DFT results

Compound  Symmetry  System  Method  Remark  Result  experimental value
SnGe2Si9  Cm, No. 8  neutral native tin interstitial, 36-atom cell, chemical potentials of the pure elements  DFT-PBEsol  -  formation energy 3.3 eV  -
MoNi7  Fm-3m  Ta substituting for Mo, 1 in 4  DFT-HSE06  -  density of states within about 0.4 eV of the Fermi level 0.369 states/eV per atom; spin polarisation near the Fermi level 41.44 %; net spin moment of the cell 19.94 μB; largest spin moment on one atom 1.250 μB  -
Ti6CN2  P4_2/mnm, No. 136  phosphorus on the nitrogen site, sublattice concentration 1/8  DFT-HSE06  -  density of states within about 0.4 eV of the Fermi level 0.378 states/eV per atom  -
LiAuH2  R-3m, No. 166  (11-20) surface plane, 4.7 Å slab  r2SCAN+D3(BJ)-ATM  -  electron affinity 3.2 eV  -
Ag8Sb  I4/mmm, No. 139  -  DFT-PBEsol  without LO-TO splitting  highest zone-center phonon frequency 151 cm-1  -
Ba2GaAl4Si3  P-4m2, No. 115  neutral aluminum vacancy defect (site 3 of 3), 40-atom cell, chemical potentials of the pure elements  r2SCAN+SOC  doubtful: it includes the strain energy of another functional's geometry  formation energy 0.6 eV  -
Mg2IrAl3  R-3m, No. 166  neutral iridium vacancy defect, 24-site supercell  DFT-r2SCAN  -  density of states within about 0.4 eV of the Fermi level 0.321 states/eV per atom  -
tetragonal platinous sulfide  -  molybdenum on the platinum site, 25% Mo doping  DFT-r2SCAN  doubtful: the cells may differ in a second way, such as a distortion that only some of them made, so their differences needn't come from the stated change  computed gap between filled and empty levels 0.000 eV  -
GaNbO4  I41md  neutral Ga vacancy, 36-atom cell  DFT-HSE06  -  mean outward shift of the defect site's first shell of neighbours 0.181 Å; largest shift of a host atom 0.431 Å  -
TaNb2Al9  C2/m, No. 12  -  optB88-vdW  -  density of states within about 0.4 eV of the Fermi level 0.175 states/eV per atom  -
YSc3Ni4  R-3m  -  DFT-PBEsol  without LO-TO splitting  highest zone-center phonon frequency 267 cm-1  -
TiGaAl  I4_1/amd, No. 141  niobium on the titanium site, sublattice concentration 1/8  DFT (LDA)  -  density of states within about 0.4 eV of the Fermi level 0.470 states/eV per atom  -
W4Ni3  Cm, No. 8  (010) surface plane, 4.0 Å slab  DFT-PBEsol  doubtful: the cell's symmetry or starting geometry may have kept it from a lower structure  work function 4.5 eV  -
Ag4CoIr3Te8  R-3m, No. 166  -  DFT-HSE06  doubtful: it includes the strain energy of another functional's geometry  energy of mixing from AgIrTe2 and AgCoTe2 in the R-3m structure 5.099 meV/atom  -
Y4Mn3Re3Ni2Si8  I-42m  -  SevenNet-l3i5 (machine-learned potential)  -  formation energy -0.6 eV/atom  -
Co2Ni3As2  Ibam  (110) surface, 10.0 Å film  DFT-PBEsol  -  surface energy 1.6 J/m2  -
Ag2ZnCl4  I-4  -  DFT-HSE06  -  computed widest gap near the Fermi level 3.749 eV; computed gap between filled and empty levels 3.749 eV  -
Ca2MgAg4Al3  P-4m2  Ga substituting for Mg, 1 in 4  DFT-PBEsol  -  density of states within about 0.4 eV of the Fermi level 0.508 states/eV per atom  -
orthorhombic cadmium metastannate  -  -  HSEsol  -  computed band gap 2.5 eV  optical gap = 3.0 eV (at an unstated temperature)
AuAg4In  P3m1, No. 156  -  PET-OMat-S (machine-learned potential)  without LO-TO splitting  highest zone-center phonon frequency 156 cm-1  -
YMn2B2  I4/mmm, No. 139  neutral manganese vacancy defect, 25-site supercell  DFT-r2SCAN  -  density of states within about 0.4 eV of the Fermi level 0.456 states/eV per atom; spin polarisation near the Fermi level -11.17 %; net spin moment of the cell 16.97 μB; largest spin moment on one atom 2.439 μB  -
diiron carbide  Pbcm, No. 57  (010) surface plane, 4.9 Å slab  DFT-PBEsol  -  surface energy 3.4 J/m2  -
Nb3W2Mo  P4mm  neutral W vacancy (14-fold site), 24-atom cell, from the pure elements  vdW-DF-C09  doubtful: it includes the strain energy of another functional's geometry  formation energy 4.2 eV  -
PtCu  I4_1/amd, No. 141  (001) surface plane, 3.8 Å slab  WC  doubtful: it includes the strain energy of another functional's geometry  surface energy 2.1 J/m2  -